Computed values

| Formula | Symmetry | Case | Method | Volume per atom [Å³ per atom] | experiment |
|---|---|---|---|---|---|
| NiAs-type titanium monosulfide | - | - | r2SCAN+rVV10 | 15 | volume 15.18 Å³/atom (diffraction) |
| Hf-Mo compound HfMo3 | P4/mmm | - | PET-OMAD-S (machine-learned potential) | 16 | - |
| scandium niobium carbide ScNbC2 | R-3m | - | DFT-PBEsol | 11 | - |
| Pb2GeSSe2 | Imm2 | - | vdW-DF | 29 | - |
| monoclinic tungsten diphosphide | - | - | SG4 | 14 | volume 14.60 Å³/atom (diffraction) |
| delafossite copper aluminum oxide | R-3m | uniaxially strained by +2% along [0001] | DFT-PBEsol | 10 | unstrained CuAlO2 (R-3m): volume 10.04 Å³/atom (diffraction) |
| MgAs2O6 | C2/m | - | optB88-vdW | 12 | - |
| MgCdAg2Sc2Te6 | P1 | - | MS0 | 34 | - |
| GaAlInBP4 | Pm | - | DFT (r2SCAN) | 19 | - |
| sodium magnesium antimonide NaMgSb | F-43m | - | PET-OMat-S (machine-learned potential) | 28 | NaMgSb (P4/nmm): volume 27.57 Å³/atom (diffraction) |
| Cd2SiO4 (cadmium orthosilicate) | I4/mmm | - | HISS | 10 | - |
| Lu-Pt compound LuPt | Cmcm | - | DFT (r2SCAN) | 21 | - |
| copper iron iodide Cu2FeI4 | I-42m | - | DFT-PBEsol | 29 | - |
| TiV3 | P4/nmm | - | DFT (r2SCAN) | 14 | - |
| VAu4 | I4/mmm | -1.5% biaxial strain in the (001) plane | DFT-PBEsol | 16 | - |
| lanthanum tin sulfide La4SnS3 | I4/mmm | - | PET-OMat-S (machine-learned potential) | 28 | - |
| CrO2 (chromium dioxide) | R3m | - | r2SCAN+D3(BJ) | 9 | CrO2 (P42/mnm): volume 9.50 Å³/atom (diffraction) |
| LaAgSi | I41md | +1.2% biaxial strain in the (001) plane | hybrid DFT (HSE06) | 24 | - |
| lanthanum aluminum gallium germanide La6Al3Ga2Ge | C2 | - | hybrid DFT (HSE06) | 29 | - |
| Ti-Ga compound Ti2Ga | I4/mmm | - | PET-OMAD-S (machine-learned potential) | 16 | Ti2Ga (P63/mmc): volume 16.15 Å³/atom (diffraction) |
| BaAg2SiS3Se | Cm | - | SevenNet-0 (machine-learned potential) | 25 | - |
| Na2SiN2 | C2/m | - | PET-OMat-S (machine-learned potential) | 16 | - |
| In2Ga2SeS2Te | Cm | - | HSE06+D3(BJ) | 26 | - |
| AgCuIn2SeSTe2 | P1 | - | MACE-MPA-0 (machine-learned potential) | 29 | - |